RbBaCoH6 (F-43m)
functional: HSE
calculated VBM–CBM gap: 4.2 eV

phenakite-type GaLiSiO$_{4}$
functional: DD-r2SCANH with spin-orbit coupling
calculated VBM–CBM gap: 8.4 eV

CsSbF$_{6}$ (caesium hexafluoroantimonate) (R$\bar{3}$m)
functional: PBE0
calculated VBM–CBM gap: 8.7 eV

MnKCl$_{2}$F$_{2}$ (P4/mmm)
functional: r2SCAN+U
calculated VBM–CBM gap: 0.0 eV

NaReO$_{4}$ (sodium rhenate(VII)) (I4$_{1}$/amd)
functional: HSE
calculated VBM–CBM gap: 5.6 eV

AlLi$_{2}$NaF$_{6}$ (P4$_{2}$/n)
functional: PBE0
calculated VBM–CBM gap: 11.0 eV

LiZnPS4 (I-4)
functional: HSE
calculated VBM–CBM gap: 3.8 eV
experiment: band gap = 3.38 eV (powder, optical gap)

GeTe (germanium(II) telluride) (R$\bar{3}$m)
functional: HSEsol
calculated VBM–CBM gap: 0.1 eV
experiment: GeTe (R3m): optical gap = 0.8 eV (crystalline, approximate absorption edge, probably Burstein-shifted above the true gap)